DFT results

r²SCAN+rVV10 predicts that perovskite GaO<sub>3</sub>Y (Pnma) has a cell volume per atom of 10.9 Å³ per atom.
r2SCAN gives the (100) surface of BaPt2Zn9 (I41/amd) a surface formation energy of 1.05 J/m².
r²SCAN+rVV10 predicts that Ba<sub>2</sub>Li<sub>3</sub>N<sub>4</sub>Nb(10-1) surface (C2/c) has a surface formation energy of 0.78 J/m².
vdW-DF3-opt2 gives TiNb2Te6 (C2/m) a ρ of 7.06 g/cc, a formation energy ΔE<sub>cp</sub> relative to the most competing phases of 25 meV/atom and a DOS at E<sub>F</sub> of 0.68 per eV per atom.
r2SCAN gives PdSr (Cmcm) a calculated energy gap of 0.00 eV.
r²SCAN+rVV10 gives BaPt2P3 (P21/c) a formation enthalpy of -1.01 eV/atom.
r²SCAN+rVV10 gives ZnMnIn4S8 (Cm) an energy of exfoliation of 34.68 meV/Å².
r2SCAN predicts that Cl<sub>3</sub>In (Cmcm) has an optical dielectric constant calculated with r2SCAN of 3.23.
the study of doping limits (r²SCAN, against HSE06's band edges) predicts that Cs2Zn3S4 (Ibam) has an E<sub>C</sub> − E<sub>F</sub> at the n-type doping limit of 0.87 eV and a VBM-referenced Fermi energy at the hole-doping limit of 0.62 eV.
r2SCAN predicts that MoZn<sub>5</sub>(103) surface (Immm) has a surface formation energy of 1.50 J/m².
r²SCAN+U, scaled to measurement predicts that FHMgO (Pnma) has a photoluminescence (PL) emission energy of divalent manganese from r2SCAN with a Hubbard U correction of 1.81 eV.
r²SCAN+D4 gives the (0001) surface of Zr3TaSe8 (R-3m) a vacuum work function of 5.13 eV.
r²SCAN+rVV10 predicts that AlAuSc (P-62c) has a magnetization M of 0.00 Bohr magnetons per atom.
r2SCAN predicts that InAsS3 (Cmc21) has an optical dielectric constant calculated with r2SCAN of 9.16.
r²SCAN+rVV10 gives In2BiSe (I41/amd) a ρ of 7.85 g/cc, a formation energy ΔE<sub>cp</sub> relative to the most competing phases of 44 meV/atom, an energy of cohesion of 2.94 eV/atom and a DOS at E<sub>F</sub> of 0.28 per eV per atom.
r2SCAN predicts that AlNb<sub>6</sub>Os(111) surface (Pm-3) has a surface formation energy of 2.60 J/m².
HSE06 predicts that As<sub>4</sub>Ca<sub>3</sub> (Fdd2) has a calculated smallest valence-to-conduction band separation at the same k-point of 1.26 eV and a calculated band gap including spin-orbit coupling of 0.95 eV.
r²SCAN+rVV10 predicts that HfOZr<sub>2</sub> (Pnna) has an elongation of the equilibrium crystal habit of 1.03, an ECS flatness of 1.014, a surface area fraction of the dominant form on the equilibrium crystal shape of 25 %, a ⟨γ⟩_Wulff of 2.16 J/m², a nanoparticle formation energy (size 5 nm) of -1.221 eV/atom and a sphericity of the Wulff shape of 0.96.
r2SCAN gives RbAg4Sb2 (R-3m) (no spin) a cell volume per atom of 26.2 Å³ per atom.
r2SCAN gives Ge<sub>2</sub>O<sub>7</sub>Sn<sub>2</sub> (P-1) a modulus of rigidity (G) of 41 GPa and a tensile modulus of 106 GPa.
r2SCAN predicts that a neutral Ba vacancy in BaPt2Al (Pmmn) has a M<sub>tot</sub>(with vacancy) − M<sub>tot</sub>(pristine) of 0.00 Bohr magnetons.
PBEsol gives Ge<sub>3</sub>SiTi<sub>2</sub>(113) surface (Pmma) a surface formation energy of 1.39 J/m².
HSE06 predicts that Cd<sub>4</sub>SeTe<sub>3</sub> (Pmm2) has a calculated energy gap of 1.35 eV.
r2SCAN gives Ca3Zr2O7 (Cmcm) an optical dielectric constant calculated with r2SCAN of 3.99.
r2SCAN predicts that Hf<sub>6</sub>O<sub>35</sub>SSr<sub>24</sub>(120) surface (P1) has a surface formation energy of 0.81 J/m².
r²SCAN+rVV10 predicts that GeMoO2 (R-3m) has a cell volume per atom of 11.6 Å³ per atom.
HSE06 predicts that argyrodite Cu<sub>8</sub>Se<sub>6</sub>Si (Pmn2<sub>1</sub>) has a calculated smallest valence-to-conduction band separation at the same k-point of 1.33 eV, a calculated band gap including spin-orbit coupling of 1.30 eV, a ρ of 6.17 g/cc and a formation energy ΔE<sub>cp</sub> relative to the most competing phases of -8 meV/atom. In the lab, Cu8Se6Si (phase matching PDF 00-039-1200, Pmn21) shows a band gap of 1.33 eV (film, photoluminescence). In the lab, Cu8Se6Si (phase not stated) shows a density of 6.27 g/cm³ (theoretical density from X-ray cell).
r2SCAN predicts that CaNb<sub>2</sub>O<sub>4</sub>(010) surface (Pbcm) has a surface formation energy of 1.36 J/m².
a search for surface states (r²SCAN) gives Ca<sub>3</sub>CrN<sub>4</sub> (Pmn2<sub>1</sub>) (remark: may differ on a face or cut of like energy) a calculated extent of unoccupied surface states into the band gap of 0.33 eV, a calculated energy by which filled surface states extend into the bandgap of 0.35 eV and a calculated portion of the bandgap spanned by surface states of 0.68 eV.
r2SCAN gives BMg<sub>2</sub>N<sub>3</sub>Zn (P6<sub>3</sub>/mmc) a calculated energy gap of 1.27 eV.
r²SCAN+rVV10 gives NZr<sub>2</sub> (P4<sub>2</sub>/mnm) a formation enthalpy of -1.43 eV/atom.
PBEsol gives α-PbO2-type GeO<sub>2</sub> a bulk elastic modulus of 240 GPa. In the lab, it shows a bulk modulus of 256 GPa (powder, diamond-anvil X-ray diffraction).